Simulation summary

PbSiCSn in P3m1 / PET-MAD-S 1.6 (machine-learned potential) / polycrystalline shear modulus in the Voigt-Reuss-Hill approximation: 18.51 GPa / E$_{Hill}$: 50.05 GPa / elastic constant C$_{11}$: 83.71 GPa / elastic constant C$_{12}$: 26.51 GPa / elastic constant C$_{13}$: 53.00 GPa / elastic constant C$_{33}$: 88.74 GPa
Pb2SeTe in R-3m / SevenNet-0 (machine-learned potential) / atomic volume: 32.8 Å³/atom
SiGe in Pmma, +0.5% biaxial strain in the (001) plane / GFN1-xTB (tight binding) (remark: without LO-TO splitting) / highest phonon wavenumber at q = 0 (without LO–TO splitting): 429 cm⁻¹ [experimental value: Si0.5Ge0.5 (diamond-type random alloy, Fd-3m): highest zone-centre phonon 490 cm⁻¹ (film, 300 K, Raman scattering)]
Mn$_2$AuIn in P4/mmm / PBE / atomic volume: 17.3 Å³/atom
Li$_2$TaNbO$_6$ in R$\bar{3}$ / PBE / elastic constant C$_{13}$: 97.84 GPa / elastic constant C$_{33}$: 275.6 GPa / elastic constant C$_{44}$: 111.0 GPa / Poisson's ratio (Hill): 0.220 / isotropic aggregate V$_P$: 6.840 km s⁻¹ / polycrystalline transverse sound velocity: 4.097 km s⁻¹
low clinoenstatite magnesium metasilicate, +2.25% shear strain between [010] and [001] / PBE / calculated E$_g$: 4.68 eV [experimental value: unstrained MgSiO3 (enstatite, Pbca): band gap 8.8 eV (300 K, normal-incidence specular reflectance)]
PdFe in P-3m1 / TPSS / magnetization M: 1.58 Bohr magnetons per atom [experimental value: Fe0.5Pd0.5 (alloy, Fm-3m): saturation moment per atom 1.586 μB]
tin(IV) sulfide (SnS$_2$) in I$\bar{4}$2d / r2SCAN+D3(BJ) / atomic volume: 27.1 Å³/atom